DFT-PBE run on cubic perovskite cesium lead chloride finished: volume = 37.7 Å³/atom [expt.: volume = 35.22 Å³/atom (diffraction)]
r2SCAN+rVV10 run on ReMoS₄ (space group P6̄m2), at a pressure of 3 GPa (remark: doubtful) finished: volume = 17.1 Å³/atom
PET-OMat-S (machine-learned potential) run on L12 Pt3Ga (space group Pm-3m), -1.5% uniaxial strain along [111] finished: volume = 15.2 Å³/atom [expt.: unstrained Pt3Ga (P4/mbm): volume = 14.76 Å³/atom (diffraction)]
MACE-MPA-0 (machine-learned potential) run on In₂Ba₃O₆ (space group I4/mmm) finished: volume = 18.1 Å³/atom [expt.: volume = 17.33 Å³/atom (diffraction)]
DFT-PBEsol run on CuGaOTe (space group P3m1), at 4.5 GPa finished: volume = 17.2 Å³/atom
DFT-PBEsol run on ordered CdSe₀.₅Te₀.₅ (space group P4̄m2) finished: volume = 30.8 Å³/atom
DFT-PBEsol run on orthorhombic NiTiSi (space group Pnma) finished: volume = 12.8 Å³/atom [expt.: volume = 13.19 Å³/atom (diffraction)]
DFT (LDA) run on BaPbSn2O6 (space group Pmm2), at 4 GPa finished: volume = 13.2 Å³/atom
WC run on SnRb₄O₄ (space group P1̄), uniaxial strain ε = +2% along [100] finished: volume = 22.3 Å³/atom [expt.: unstrained SnRb4O4 (P-1): volume = 22.45 Å³/atom (293 K, diffraction)]
DFT (LDA) run on Na₃AsSe₄ (space group P4̄2₁c), at a pressure of 3 GPa finished: volume = 21.0 Å³/atom
DFT-PBE run on Ta₂AgNaO₆ (space group R3) finished: volume = 12.2 Å³/atom
DFT-PBE run on HfTiO2S2 (space group Cmmm), at 8 GPa finished: volume = 14.8 Å³/atom
DFT-r2SCAN run on MoW₂GeSi₅ (space group Cm), +3% equibiaxial strain in (100) finished: volume = 14.4 Å³/atom
PET-OMat-S (machine-learned potential) run on ordered CdS₀.₅Te₀.₅ (space group P6₃mc) finished: volume = 31.0 Å³/atom
LAK run on MoTa (space group Cmmm) finished: volume = 17.5 Å³/atom
PET-OMat-S (machine-learned potential) run on GeC₅ (space group P3m1), +1.2% equibiaxial strain in (0001) finished: volume = 7.9 Å³/atom
DFT-PBEsol run on AlGa₂Sb₃ (space group P3m1) finished: volume = 29.3 Å³/atom
rev-vdW-DF2 run on Au2AgIn (space group Pmm2) finished: volume = 18.6 Å³/atom
SevenNet-l3i5 (machine-learned potential) run on indium (In) (space group C2/m) (remark: doubtful: it relaxed to a cell whose proportions differ from the given one's by over 8%) finished: volume = 27.9 Å³/atom [expt.: In (I4/mmm): volume = 26.14 Å³/atom (diffraction)]
GFN1-xTB (tight binding) run on aluminum phosphide (AlP) (space group P6̄m2) finished: volume = 18.2 Å³/atom
CHGNet 0.3.0 (machine-learned potential) run on V₂TiHfO₈ (space group C222), -1% equibiaxial strain in (010) finished: volume = 12.2 Å³/atom
GFN1-xTB (tight binding) run on Al₄P₂AsSb (space group Pmm2), at a pressure of 1.5 GPa finished: volume = 21.7 Å³/atom
SevenNet-0 (machine-learned potential) run on PbSnSe2 (space group R-3m) finished: volume = 29.0 Å³/atom
PET-MAD-S 1.6 (machine-learned potential) run on Mo₃W₄ (space group Fmm2), uniaxial strain ε = -2% along [010] finished: volume = 15.7 Å³/atom
DFT (LDA) run on IrTi₃Si₄ (space group Pm) finished: volume = 13.9 Å³/atom
Stillinger-Weber (force field) run on Zn7SSe6 (space group Imm2) finished: volume = 22.4 Å³/atom
PET-MAD-S 1.6 (machine-learned potential) run on Ag2InScF6 (space group Fm-3m) finished: volume = 16.0 Å³/atom
DFT-PBE run on In2GeSiO7 (space group Cm), +2.4% biaxial strain in the (010) plane finished: volume = 13.2 Å³/atom
DFT-PBE run on WSnO₅ (space group Pmm2) finished: volume = 13.4 Å³/atom
DFT-PBEsol run on CuCo (space group P4/mmm) finished: volume = 10.9 Å³/atom
DFT (LDA) run on ZnN2H4Se (space group P21) finished: volume = 10.3 Å³/atom
DFT-PBE run on stishovite (silica) (space group P4₂/mnm) finished: volume = 8.1 Å³/atom [expt.: volume = 7.75 Å³/atom (diffraction)]